First-principles data

Formula  Symmetry  Case  Theory  Remark  Result  observed
Al₆P₅As  P3m1  -  GFN1-xTB (tight binding)  -  Hill-averaged shear modulus G_H 35.52 GPa; Young's modulus (Voigt–Reuss–Hill average) 90.92 GPa; c11 121.6 GPa; c12 50.08 GPa; c13 34.59 GPa; c33 138.1 GPa  -
CdSnO₃  C2/m  -  MACE-MPA-0+D3(BJ) (machine-learned potential)  -  Hill-averaged shear modulus G_H 22.94 GPa; Young's modulus (Voigt–Reuss–Hill average) 63.50 GPa; Poisson's ratio ν_H in the Hill approximation 0.384; isotropic aggregate V_P 4.295 km s⁻¹; speed of sound (shear waves, polycrystal) 1.865 km s⁻¹; Debye temperature from elastic wave velocities 259.9 K  CdSnO3 (perovskite structure, Pnma): longitudinal speed of sound = 6.33 km/s (polycrystal), transverse speed of sound = 3.38 km/s (polycrystal)
NbW6  C2/m  -  PET-OMAD-S (machine-learned potential)  -  Hill-averaged shear modulus G_H 107.1 GPa; Young's modulus (Voigt–Reuss–Hill average) 284.1 GPa  -
SrSnNb₂O₆  P4/mmm  -  MACE-MPA-0 (machine-learned potential)  -  Hill-averaged shear modulus G_H 50.88 GPa; Young's modulus (Voigt–Reuss–Hill average) 139.8 GPa; c11 326.7 GPa; c12 117.6 GPa; c13 119.2 GPa; c33 293.7 GPa  -
Ge  P4₃2₁2  -  DFT-PBE  -  Hill-averaged shear modulus G_H 41.90 GPa; Young's modulus (Voigt–Reuss–Hill average) 98.95 GPa; c11 136.6 GPa; c12 19.35 GPa; c13 24.24 GPa  Ge (Fd-3m): shear modulus = 55.3 GPa; Ge (cubic, Fd-3m): Young's modulus = 130.3 GPa (298 K)
Li₂Mg  Fd3̄m  -  MACE-MPA-0 (machine-learned potential)  -  Hill-averaged shear modulus G_H 10.67 GPa; Young's modulus (Voigt–Reuss–Hill average) 27.41 GPa; c11 33.33 GPa; c12 15.12 GPa; c44 11.86 GPa; Poisson's ratio ν_H in the Hill approximation 0.284  -
PtPb₃Se₂Te₂  Pm  -  SevenNet-0 (machine-learned potential)  -  Hill-averaged shear modulus G_H 11.82 GPa; Young's modulus (Voigt–Reuss–Hill average) 31.27 GPa; Poisson's ratio ν_H in the Hill approximation 0.323; isotropic aggregate V_P 2.334 km s⁻¹; speed of sound (shear waves, polycrystal) 1.194 km s⁻¹; Debye temperature from elastic wave velocities 127.1 K  -
HfNbTi₂O₈  Cm  -  SevenNet-l3i5 (machine-learned potential)  -  Hill-averaged shear modulus G_H 48.22 GPa; Young's modulus (Voigt–Reuss–Hill average) 132.0 GPa  -
FeSiAs  F4̄3m  -  MACE-MPA-0 (machine-learned potential)  -  Hill-averaged shear modulus G_H 8.66 GPa; Young's modulus (Voigt–Reuss–Hill average) 25.31 GPa; c11 129.7 GPa; c12 100.1 GPa; c44 5.95 GPa; Poisson's ratio ν_H in the Hill approximation 0.462  -
SrCuSb  F4̄3m  -  PET-OMat-S (machine-learned potential)  -  Hill-averaged shear modulus G_H 10.13 GPa; Young's modulus (Voigt–Reuss–Hill average) 28.31 GPa; c11 96.07 GPa; c12 20.62 GPa; c44 2.35 GPa; Poisson's ratio ν_H in the Hill approximation 0.397  SrCuSb (P63/mmc): shear modulus = 35 GPa (polycrystal, 99% dense, 295 K, sing-around ultrasonics), Young's modulus = 85 GPa (polycrystal, 99% dense, 295 K, sing-around ultrasonics)
HfSn₅N₈  I4̄  -  PET-OMat-S (machine-learned potential)  -  Hill-averaged shear modulus G_H 39.28 GPa; Young's modulus (Voigt–Reuss–Hill average) 104.2 GPa; c11 120.4 GPa; c12 88.33 GPa; c13 87.29 GPa; c33 131.2 GPa  -
Co  Fm-3m  -  MACE-MPA-0 (machine-learned potential)  -  Hill-averaged shear modulus G_H 105.5 GPa; Young's modulus (Voigt–Reuss–Hill average) 270.4 GPa; c11 292.7 GPa; c12 162.9 GPa; c44 146.1 GPa; Poisson's ratio ν_H in the Hill approximation 0.281  Young's modulus = 199.7 GPa (β (fcc), 298 K), C11 = 225 GPa (298 K), C12 = 160 GPa (298 K), C44 = 92 GPa (298 K), Poisson's ratio = 0.337 (β (fcc), 298 K); Co (hcp (A3), P63/mmc): shear modulus = 79.92 GPa
SrSc₂ZrO₆  Pmc2₁  -  rigid-ion Morse (force field)  -  Hill-averaged shear modulus G_H 83.17 GPa; Young's modulus (Voigt–Reuss–Hill average) 216.4 GPa; Poisson's ratio ν_H in the Hill approximation 0.301; isotropic aggregate V_P 7.685 km s⁻¹; speed of sound (shear waves, polycrystal) 4.100 km s⁻¹; Debye temperature from elastic wave velocities 591.7 K  -
Lu2Fe3Si5  Ibam  -  PET-OMat-S (machine-learned potential)  -  Hill-averaged shear modulus G_H 101.1 GPa; Young's modulus (Voigt–Reuss–Hill average) 250.0 GPa; Poisson's ratio ν_H in the Hill approximation 0.236; isotropic aggregate V_P 6.197 km s⁻¹; speed of sound (shear waves, polycrystal) 3.643 km s⁻¹; Debye temperature from elastic wave velocities 494.8 K  Lu2Fe3Si5 (tetragonal Lu2Fe3Si5 type, P4/mnc): Debye temperature = 408 K (ceramic, calorimetric, specific heat)
Al₃PAs₂  P3m1  -  MACE-MPA-0 (machine-learned potential)  -  Hill-averaged shear modulus G_H 37.59 GPa; Young's modulus (Voigt–Reuss–Hill average) 98.77 GPa; c11 147.1 GPa; c12 63.33 GPa; c13 54.33 GPa; c33 157.1 GPa  -
WMoGe2Si2  Amm2  -  PET-OMAD-S (machine-learned potential)  -  Hill-averaged shear modulus G_H 148.0 GPa; Young's modulus (Voigt–Reuss–Hill average) 353.9 GPa; Poisson's ratio ν_H in the Hill approximation 0.196; isotropic aggregate V_P 6.431 km s⁻¹; speed of sound (shear waves, polycrystal) 3.955 km s⁻¹; Debye temperature from elastic wave velocities 538.1 K  -
BaPb₇Zn₄S₁₂  Pm  -  PET-OMat-S (machine-learned potential)  -  Hill-averaged shear modulus G_H 18.24 GPa; Young's modulus (Voigt–Reuss–Hill average) 45.31 GPa  -
CsCl-type SiCo  Pm3̄m  -  DFT-PBEsol  doubtful: the cell is unstable against strain in DFT  Hill-averaged shear modulus G_H 38.98 GPa; Young's modulus (Voigt–Reuss–Hill average) 110.7 GPa; c11 244.8 GPa; c12 223.9 GPa; c44 86.07 GPa; Poisson's ratio ν_H in the Hill approximation 0.420  -
ordered Ta₀.₅Nb₀.₅P  P6̄m2  -  PET-MAD-S 1.6 (machine-learned potential)  -  Hill-averaged shear modulus G_H 114.2 GPa; Young's modulus (Voigt–Reuss–Hill average) 279.8 GPa; c11 261.3 GPa; c12 93.04 GPa; c13 121.9 GPa; c33 362.4 GPa  -
Mn₂Cu₃Ni₃  P4̄m2  -  MACE-MPA-0 (machine-learned potential)  -  Hill-averaged shear modulus G_H 71.05 GPa; Young's modulus (Voigt–Reuss–Hill average) 184.3 GPa; c11 204.8 GPa; c12 126.3 GPa; c13 124.6 GPa; c33 203.0 GPa  -
BaSrAs  Imm2  -  MACE-MPA-0 (machine-learned potential)  -  Hill-averaged shear modulus G_H 11.41 GPa; Young's modulus (Voigt–Reuss–Hill average) 29.91 GPa  -
ordered Sc₀.₂₅Ga₀.₂₅Al₀.₅N  P3m1  -  PET-MAD-S 1.6 (machine-learned potential)  -  Hill-averaged shear modulus G_H 78.65 GPa; Young's modulus (Voigt–Reuss–Hill average) 206.1 GPa; c11 318.3 GPa; c12 117.3 GPa; c13 111.6 GPa; c33 309.8 GPa  -
YPdBi  F-43m  on the lattice of YNiBi  DFT-PBEsol  -  Hill-averaged shear modulus G_H 56.50 GPa; Young's modulus (Voigt–Reuss–Hill average) 149.9 GPa; c11 220.1 GPa; c12 106.4 GPa; c44 56.28 GPa  -
AlSb  I-4m2  -  PET-OMAD-S (machine-learned potential)  doubtful: the cell is unstable against strain in DFT  Hill-averaged shear modulus G_H 24.80 GPa; Young's modulus (Voigt–Reuss–Hill average) 65.87 GPa; c11 88.39 GPa; c12 65.71 GPa; c13 43.76 GPa; c33 93.56 GPa  AlSb (F-43m): shear modulus = 33 GPa (polycrystal, 298 K), Young's modulus = 83 GPa (polycrystal, 298 K)
InN  F4̄3m  -  DFT-PBE  -  Hill-averaged shear modulus G_H 49.20 GPa; Young's modulus (Voigt–Reuss–Hill average) 128.7 GPa; Poisson's ratio ν_H in the Hill approximation 0.308; hardness (Vickers, empirical estimate) 7.429 GPa; isotropic aggregate V_P 5.233 km s⁻¹; speed of sound (shear waves, polycrystal) 2.757 km s⁻¹  InN (P63mc): nanoindentation hardness = 8.8 GPa (295 K, nanoindentation on the basal faces)
Rb₂BaZnF₆  P4/mmm  -  DFT (LDA)  -  Hill-averaged shear modulus G_H 14.62 GPa; Young's modulus (Voigt–Reuss–Hill average) 40.28 GPa; c11 122.8 GPa; c12 20.43 GPa; c13 20.19 GPa  -
Mg5Se2Te3  R3m  -  PET-OMAD-S (machine-learned potential)  -  Hill-averaged shear modulus G_H 10.52 GPa; Young's modulus (Voigt–Reuss–Hill average) 28.88 GPa; c11 55.98 GPa; c12 31.65 GPa; c13 26.31 GPa; c33 58.88 GPa  -
W  Fm-3m  -  GFN1-xTB (tight binding)  doubtful: the cell is unstable against strain in DFT  Hill-averaged shear modulus G_H 23.58 GPa; Young's modulus (Voigt–Reuss–Hill average) 68.84 GPa; c11 287.3 GPa; c12 285.8 GPa; c44 74.97 GPa; Poisson's ratio ν_H in the Hill approximation 0.460  W (Im-3m): Young's modulus = 411 GPa (isotropic), Poisson's ratio = 0.28 (wire); W (bcc, Im-3m): shear modulus = 161 GPa
Ba2RuTaO6  P4/mmm  -  MACE-MPA-0 (machine-learned potential)  -  Hill-averaged shear modulus G_H 71.40 GPa; Young's modulus (Voigt–Reuss–Hill average) 185.9 GPa  -
In₄P₂BiSb  Cm  -  PET-MAD-S 1.6 (machine-learned potential)  -  Hill-averaged shear modulus G_H 21.63 GPa; Young's modulus (Voigt–Reuss–Hill average) 56.49 GPa; Poisson's ratio ν_H in the Hill approximation 0.306; isotropic aggregate V_P 3.670 km s⁻¹; speed of sound (shear waves, polycrystal) 1.942 km s⁻¹; Debye temperature from elastic wave velocities 206.1 K  -
MgSn₃  Cmmm  -  SevenNet-0 (machine-learned potential)  -  Hill-averaged shear modulus G_H 2.83 GPa; Young's modulus (Voigt–Reuss–Hill average) 8.29 GPa; Poisson's ratio ν_H in the Hill approximation 0.466; isotropic aggregate V_P 2.712 km s⁻¹; speed of sound (shear waves, polycrystal) 0.685 km s⁻¹; Debye temperature from elastic wave velocities 78.37 K  -
ordered Sn₀.₂₅Si₀.₇₅  P3m1  -  DFT (LDA)  -  Hill-averaged shear modulus G_H 48.37 GPa; Young's modulus (Voigt–Reuss–Hill average) 120.2 GPa; c11 146.4 GPa; c12 51.16 GPa; c13 31.34 GPa; c33 182.2 GPa  -